Within OFR2, F5Nb2 (space group Im-3m, #229) (remark: doubtful: the average over energy may be far from the value at the Fermi level itself, and can even change the other way) is found to have a DOS near EF (about ±0.4 eV) of 0.134 states/eV per atom.
Within HSE, the (11-20) surface of CsK2At3 (space group P-3m1) (10.4 Å film) is found to have a surface energy γ of 0.14 J/m².
As substituting for O in a sheet of OsTlOCl4 (1 in 4) was studied in r²SCAN, where its vacuum work function equals 6.56 eV.
Fe substituting for Al (site 1 of 2) in In2AlAs3 (space group Pm) (1 in 4) was studied in GGA-PBEsol (remark: doubtful: the moment doesn't fit the electron count, so bands are partly filled on this k-mesh), where its total spin magnetic moment of the cell equals 3.774 μ_B and its largest single-site spin moment (m_max) equals 2.957 μ_B.
the AlCu2InSe4(100) surface (space group I-42m, #121) (8.5 Å thick film) was studied in GGA-PBEsol, where its mean nearest-neighbor separation equals 2.399 angstrom, its vertical distance between the film's topmost and bottommost nuclei equals 8.171 angstrom and its shortest nearest-neighbor distance equals 2.299 angstrom.
A (110) film of Zr2TaFe (about 9 Å thick, with Co for the outermost Fe) was studied in HSE, where its DOS near EF (about ±0.2 eV) equals 0.548 states/eV per atom.
Within HSE, silicon-site zinc in Ni2Si2Zr (space group I4/mmm, #139) (site fraction 1/10) is found to have a substitution energy E_sub of 1.95 eV.
Co4Fe4Mn2PdPt (space group C2/m, #12) was studied in r²SCAN, where its DOS near EF (about ±0.4 eV) equals 0.502 states/eV per atom, its spin polarisation of the electronic states near the Fermi level equals -45.97 %, its largest single-site spin moment (m_max) equals 3.824 μ_B and its alloy formation enthalpy from the Cmmm parent compounds MnFe2PtCo2 and MnFe2PdCo2 equals -2.858 meV per atom.
Within r2SCAN-L, CSbTi2 (space group P6_3/mmc, #194) is found to have a DOS near EF (about ±0.2 eV) of 0.705 states/eV per atom.
SrCu12 (space group C2/m) was studied in GGA-PBEsol, where its DOS near EF (about ±0.4 eV) equals 0.327 states/eV per atom.
Neutral antimony on the nitrogen site in Ga4NP2Sb (space group P3m1, #156) (32-atom simulation cell) was studied in HSEsol, where its DOS near EF (about ±0.4 eV) equals 0.110 states/eV per atom.
Within GGA-PBEsol, neutral palladium on the chromium site in CrCu2Pd9 (space group P4/mmm, #123) (48-atom simulation cell) (remark: not the ground state) is found to have an average outward breathing displacement of the defect's nearest neighbours of 0.033 angstrom and a largest displacement of a host atom of 0.033 angstrom.
Within PET-OMAD-S (machine-learned potential), BiLa6Se5 (space group C2/m, #12) is found to have a VRH shear modulus G of 23.31 GPa, a Young's modulus E in the Hill approximation of 62.71 GPa, a Poisson's ratio (Hill) of 0.345, a longitudinal sound velocity vl (polycrystalline) of 3.766 km/s, a polycrystalline transverse sound velocity of 1.832 km/s and an elastic Debye temperature θD of 200.3 K.
AtI7Pb4 (space group Cm, #8) was studied in rVV10, where its V/N equals 43.1 Å3/atom.
In experiments on Ni0.5Pt0.5 (alloy, Fm-3m), the ordered moment is 0.28 μB (for Ni, magnetic diffuse neutron scattering). Within r²SCAN, L10 NiPt is found to have a DOS near EF (about ±0.4 eV) of 1.034 states/eV per atom, a spin polarisation of the electronic states near the Fermi level of -59.47 % and a largest single-site spin moment (m_max) of 0.954 μ_B.
Within RS-DDH, stillwellite-type BO5PSr is found to have a calculated bandgap energy of 9.11 eV.